Calculated properties

formula; space group; system; functional; remark; result; experiment
orthorhombic CuPSe; Pmn2_1; -; MACE-MPA-0 (machine-learned potential); without LO-TO splitting; highest optical phonon frequency at Γ 302 cm⁻¹; -
orthorhombic Mg5SSe4; Immm; -; PET-OMat-S (machine-learned potential); -; formation enthalpy -1.3 eV/atom; -
tetragonal NaInSi; P4/nmm; -; WC; -; formation enthalpy 0.0 eV/atom; -
BP; P-6m2; -2% uniaxial strain along [1-100]; GW (G0W0 from HSE06); -; theoretical minimum vertical band gap 1.378 eV; BP (F-43m): smallest direct gap = 4.25 eV (film, photo- and electroreflectance)